Calculations on AlSb (F-43m) (+2.4% biaxial strain in the (110) plane) with GGA-PBEsol (remark: without LO-TO splitting) yield a maximum zone-center phonon frequency (no LO-TO splitting) of 304 cm-1. In experiments on unstrained AlSb (F-43m), the highest zone-centre phonon is 319 cm⁻¹ (infrared reststrahlen reflectivity).

With r²SCAN, we obtain for CrF6Y (R-3) (remark: doubtful: the cell's symmetry or starting geometry may have kept it from a lower structure; without LO-TO splitting) a maximum zone-center phonon frequency (no LO-TO splitting) of 650 cm-1.